First-principles data

MoNbSiC3 in P3m1, trigonal; mBEEF; density of states within about 0.4 eV of the Fermi level 0.340 states/eV per atom
Mn2AlB2 MAB phase in Cmmm, +2.4% biaxial strain in the (001) plane; r2SCAN; lattice constant a 2.937 Å; lattice constant b 11.30 Å; lattice constant c 2.787 Å; density 5.687 g/cm³; mean distance to the nearest neighbour 2.026 Å; shortest distance from B to its first shell of neighbours 1.773 Å; vs measured: Mn2AlB2 (Cmmm): a = 2.923, b = 11.07, c = 2.899 Å (powder X-ray diffraction, on the paper's own axes)